Calculated properties

HfFe$_{2}$ (Fd$\bar{3}$m) | r²SCAN | N(E) within ~0.2 eV of E$_{F}$ 0.478 states/eV per atom | spin polarisation in the vicinity of the Fermi level -1.95 % | maximum spin magnetic moment on a single atom 2.392 μ_B
Sn2Cd2Se3Te (C2/m), at 1 GPa | PET-OMat-S+D3(BJ) (machine-learned potential) | cell volume per atom 25.3 Å³/atom
defect chalcopyrite cadmium aluminum selenide, +0.8% biaxial strain in the (001) plane | LDA | calculated band-gap energy 1.80 eV [measured: CdAl2Se4 (I-4): optical gap 2.95 eV (assuming a direct transition, at room temperature, by optical transmittance and reflectance, on a single crystal)]
cesium lead iodide (Cmcm), on the lattice of TlPbI3 | LAK | calculated band-gap energy 2.86 eV
Zn$_{3}$GeO$_{4}$ (P1) | PBEsol | E$_{onset}$ (α = 10 μm⁻¹) 2.563 eV | reflectance R at λ = 589 nm 19.08 % | refractive index at 589 nm 2.549 | extinction coefficient κ (λ = 589 nm) 0.057 | refractive index at 193 nm 1.744 | extinction coefficient κ (λ = 193 nm) 0.818
PdNi$_{2}$Au$_{2}$In (P3m1) | r2SCAN-L (remark: doubtful: the cells may differ in a second way, such as a distortion that only some of them made, so their differences needn't come from the stated change) | reflectance R at λ = 589 nm 58.96 % | refractive index at 589 nm 2.656 | extinction coefficient κ (λ = 589 nm) 3.539 | refractive index at 193 nm 1.448 | extinction coefficient κ (λ = 193 nm) 1.710
InGa3PSb3 (Amm2), -3% biaxial strain in the (100) plane | r²SCAN | median of the energy distribution of optical transitions 3.637 eV | strain energy 20.13 meV atom⁻¹ | mean in-plane stress (negative in compression) -3.849 GPa
Fe$_{3}$CoMn$_{2}$ (C2/m) | SevenNet-0 (machine-learned potential) | cell volume per atom 10.7 Å³/atom
Ti$_{2}$Nb$_{3}$CrN$_{6}$ (P3m1), on the lattice of Hf2Nb3CrN6 | PBEsol+DMFT | largest long-lived d-shell local moment in the paramagnetic state 2.405 μ_B | maximum equal-time d-shell moment 2.761 μ_B
RhBiSe (P2$_{1}$3), at 3 GPa | HSE06 | cell volume per atom 20.3 Å³/atom
MgAl2Te4 (I422), at 4 GPa | PBEsol | cell volume per atom 26.1 Å³/atom
Rh$_{21}$NiPt$_{2}$ (Immm) | SevenNet-l3i5 (machine-learned potential) | cell volume per atom 14.2 Å³/atom
nickel titanate (R3) | rigid-ion Morse (force field) | Debye temperature from elastic constants 586.5 K
K$_{2}$LiScBr$_{6}$ (I4/m) | M06 | median of the energy distribution of optical transitions 10.39 eV
H4GeNCl3 (R3) | HSE06+D3 | a 7.111 angstrom | c-axis lattice parameter 11.32 angstrom | crystal density 1.980 g cm⁻³ | average nearest-neighbor distance 1.587 angstrom
V2CSb (P63/mmc), +4.5% biaxial strain in the (0001) plane, other dimensions held | HISS+SOC | N(E) within ~0.2 eV of E$_{F}$ 0.424 states/eV per atom
NiAg$_{3}$ (P4/nmm) | WC | net spin moment 0.10 μB per atom
Pb5CdSe3Te3 (P3m1), -1.5% biaxial strain in the (11-20) plane | HSE06 | relative change in the (11$\bar{2}$0) interplanar spacing 1.804 %
LiYbGa (P-6m2) | MACE-MPA-0 (machine-learned potential) (remark: without LO-TO splitting) | highest-frequency Γ mode without LO–TO splitting 329 cm⁻¹
Pb2Cd4Se3Te3 (Cm), at 3 GPa | HSE06 | calculated minimum vertical band gap 1.746 eV | harmonic mean of the directional hole effective masses 0.640 m_e
Cd$_{3}$PtGa$_{3}$Ge$_{2}$ (P$\bar{6}$2m), at 9 GPa | HSE06 | calculated band-gap energy 0.00 eV
KLiSn$_{4}$Cl$_{10}$ (I422), at 4.5 GPa | HSE06@PBE | calculated band-gap energy 3.56 eV
RuPt$_{2}$PdSi$_{4}$ (Pm) | SevenNet-l3i5 (machine-learned potential) | bulk modulus B 159 GPa
Mg$_{2}$BeZn$_{2}$Te$_{5}$ (I$\bar{4}$m2), -2.4% uniaxial strain along [110] | HSE06 (remark: doubtful: the cell may not be fully relaxed) | calculated minimum vertical band gap 2.720 eV | strain energy 2.094 meV atom⁻¹ | applied uniaxial stress (σ > 0 for tension) -1.015 GPa
Cd$_{3}$Zn$_{2}$Te$_{5}$ (Cm), +0.8% biaxial strain in the (100) plane | r²SCAN | cell volume per atom 32.7 Å³/atom
Sr$_{3}$Ca$_{3}$HfO$_{8}$ (C2/m), -2% uniaxial strain along [001] | PBEsol | electron effective mass m* 0.65 m_e
TeSe (P1), +1% uniaxial strain along [100] | rev-vdW-DF2 (remark: doubtful: it relaxed to a cell whose proportions differ from the given one's by over 8%) | cell volume per atom 29.1 Å³/atom
CsCrSe2 (R-3m) | r²SCAN (remark: without LO-TO splitting) | highest-frequency Γ mode without LO–TO splitting 260 cm⁻¹
MoH3F3 (R3m), at 4 GPa | HSE06+D3 | calculated minimum vertical band gap 4.754 eV | harmonic mean of the directional hole effective masses 1.550 m_e
W$_{2}$V$_{2}$SSe$_{7}$ (P3m1) | r2SCAN+D3(BJ) | cell volume per atom 20.1 Å³/atom
silicon diselenide (C222$_{1}$) | PBEsol | electron effective mass m* 1.02 m_e
Ti$_{2}$Pd$_{4}$Ni$_{2}$B (I4/mmm) | r²SCAN | N(E) within ~0.2 eV of E$_{F}$ 1.043 states/eV per atom | spin polarisation in the vicinity of the Fermi level 77.58 % | maximum spin magnetic moment on a single atom 0.889 μ_B